| compound | space group | system | method | remark | result | experiment |
|---|---|---|---|---|---|---|
| rhombohedral Sr8Ir4CoPt3 | No. 160 | - | DFT (r2SCAN) | - | density of states within about 0.4 eV of the Fermi level 0.595 states/eV per atom; spin polarisation near the Fermi level -11.88 %; largest spin moment on one atom 1.817 μB | - |
| epsilon-Ti2N | P42/mnm | - | DFT (r2SCAN) | - | volume 12 Å³ per atom | volume = 12.37 Å³/atom (diffraction) |
| tetragonal Au3Bi | No. 139 | - | PET-OMat-S (machine-learned potential) | - | energy of formation 0.0 eV per atom | - |
| rhombohedral InGa6P3As4 | No. 160 | +3% (0001) biaxial strain | PBEsol+D3(BJ) | - | calculated band gap 0.4 eV | - |
| monoclinic Nb2NiPt | No. 10 | biaxially strained by +1.5% in the (001) plane, cell otherwise fixed | DFT (r2SCAN) | - | mean distance to the nearest neighbour 2.679 Å; shortest distance from Nb to its first shell of neighbours 2.631 Å; longest distance from Nb to its first shell of neighbours 3.015 Å | - |
| NaAg2AlF6 | Fm-3m | at 6 GPa | DFT (LDA) | doubtful | hole mass (harmonic mean over directions) 3.140 m_e | - |
| trigonal SrRh2S6 | No. 162 | - | r²SCAN+SOC | - | density of states within about 0.2 eV of the Fermi level 0.414 states/eV per atom | - |
| trigonal WSnPtS6 | No. 156 | - | TASK | - | density of states within about 0.2 eV of the Fermi level 0.151 states/eV per atom | - |
| triclinic C6H10ClNPbS2 | No. 2 | - | PET-OMAD-S+D3(BJ) (machine-learned potential) | - | lowest optical phonon at the zone centre (negative if imaginary) 29.79 cm⁻¹ | - |
| K2PbTa2O7 | I4/mmm | - | SevenNet-0 (machine-learned potential) | without LO-TO splitting | top optical phonon 776 cm⁻¹ | - |
| TaW4ZrN6 | P-6m2 | - | MACE-MPA-0 (machine-learned potential) | - | elastic constant C44 126.7 GPa; Poisson's ratio (Hill average) 0.314; longitudinal speed of sound in a polycrystal 6.148 km/s; transverse speed of sound in a polycrystal 3.202 km/s; elastic Debye temperature 488.0 K | - |
| monoclinic Au2Al2GeO6 | No. 12 | - | DFT-PBEsol | - | density 7.785 g/cm³; mean distance to the nearest neighbour 1.929 Å; lattice constant a 4.980 Å; lattice constant b 8.661 Å; lattice constant c 6.297 Å; β of the conventional cell 104.4 ° | - |
| tetragonal TaCo4Al5 | No. 123 | biaxially strained by +1% in the (001) plane, cell otherwise fixed | DFT (LDA) | - | density of states within about 0.2 eV of the Fermi level 0.533 states/eV per atom | - |
| In3GaTeSe3 | Cm | - | HSE06+D3(BJ) | doubtful: it includes the strain energy of another functional's geometry | energy relative to the Pm order with 39% unlike pairs 2.041 meV/atom | - |
| monoclinic C7H13ClN2O5 | No. 14 | sheared by +3.6% between the [001] and [010] axes | PBE0 | doubtful: the cell may not be fully relaxed | calculated smallest direct gap 6.909 eV | - |
| tetragonal PdIrSi2 | No. 99 | - | DFT (LDA) | - | lowest optical phonon at the zone centre (negative if imaginary) 125.3 cm⁻¹ | - |
| monoclinic Mg4WTe3O16 | No. 5 | -2% (001) biaxial strain | RS-DDH | - | calculated smallest direct gap 5.121 eV | - |
| BaSrCa4P2Sb2 | I4mm | - | PET-OMAD-S+D3(BJ) (machine-learned potential) | - | energy of formation -1.0 eV per atom | - |
| naphthalene (C10H8) | - | - | DD-RSH-CAM | - | calculated smallest direct gap 5.544 eV | band gap = 5.5 eV (upper end of the quoted range of measured gaps) |
| α-trilithium nitride | - | -1% (0001) biaxial strain | r²SCAN+D4 | - | volume 11 Å³ per atom | unstrained Li3N (P6/mmm): volume = 11.36 Å³/atom (diffraction) |
| monoclinic In2Ga3P4As | No. 8 | uniaxial strain ∥ [100]: -1% | hybrid DFT (HSE06) | - | calculated smallest direct gap 1.753 eV; energy relative to the unstrained cell 1.062 meV/atom; uniaxial stress, positive in tension -1.347 GPa | - |
| orthorhombic AgPdNiGa | No. 47 | - | DFT-PBEsol | doubtful: it relaxed to a cell whose proportions differ from the given one's by over 8% | density of states within about 0.2 eV of the Fermi level 0.286 states/eV per atom; mean Fermi velocity 3.745 10⁵ m/s; shear modulus (Hill average) 63.32 GPa; Young's modulus (Hill average) 168.7 GPa; Poisson's ratio (Hill average) 0.332; longitudinal speed of sound in a polycrystal 4.941 km/s | - |
| trigonal Ta3MoN2 | No. 156 | - | hybrid DFT (HSE06) | - | bulk modulus 294 GPa | - |
| CS2 | P42/mnm | +0.75% biaxial strain in the (001) plane | HSE06+D3 | - | mean electron mass 1.52 electron masses | - |